Computed values

Q: What does vdW-DF-C09 give for a thin film exposing the (010) face of AgRhSr4 (~14 Å thick, indexed on the ordered crystal's axes, outermost Sr replaced by Ba)?
A: The DOS within ~0.2 eV of EF is 0.637 states/eV per atom.

Q: What does r2SCAN+rVV10 give for the (100) surface of LaNiRuGe2 (space group I-4m2) (12.2 Å film)?
A: The DOS within ~0.2 eV of EF is 0.449 states/eV per atom.

Task: estimate the optB86b-vdW result for YbMn2Ge2 (space group I4/mmm) (remark: 4f moments left out).
Answer: DOS within ~0.2 eV of EF 0.633 states/eV per atom, spin polarisation in the vicinity of the Fermi level -20.43 % and largest atomic spin magnetic moment 2.046 Bohr magnetons
Experimentally, it has an ordered moment of 3.03 μB (powder, for Mn, 10 K, neutron diffraction).

Task: estimate the WC result for the (10-10) surface of AgGaIn2Sc4 (space group R-3m) (5.6 Å thick film).
Answer: DOS within ~0.2 eV of EF 1.243 states/eV per atom

Task: estimate the r2SCAN+SOC result for Al2MgPdPt2Zr3 (space group Amm2).
Answer: DOS within ~0.2 eV of EF 0.506 states/eV per atom

Q: What does DFT-PBEsol give for a (10-10) film of Co3AuSn2 (about 11 Å thick (on the ordered crystal's own axes), with In for the outermost Sn)?
A: The DOS within ~0.2 eV of EF is 1.079 states/eV per atom, the spin polarisation in the vicinity of the Fermi level is -37.06 % and the largest atomic spin magnetic moment is 1.354 Bohr magnetons.

Q: What does DFT-PBEsol give for Co3Pd3Ni (space group R3m)?
A: The DOS within ~0.2 eV of EF is 1.273 states/eV per atom, the spin polarisation in the vicinity of the Fermi level is -66.96 % and the largest atomic spin magnetic moment is 1.849 Bohr magnetons.

Q: What does DFT-PBEsol give for a (10-10) film of Ca2RhZn3 (about 9 Å thick (on the ordered crystal's own axes), with Ba for the outermost Ca)?
A: The DOS within ~0.2 eV of EF is 0.597 states/eV per atom.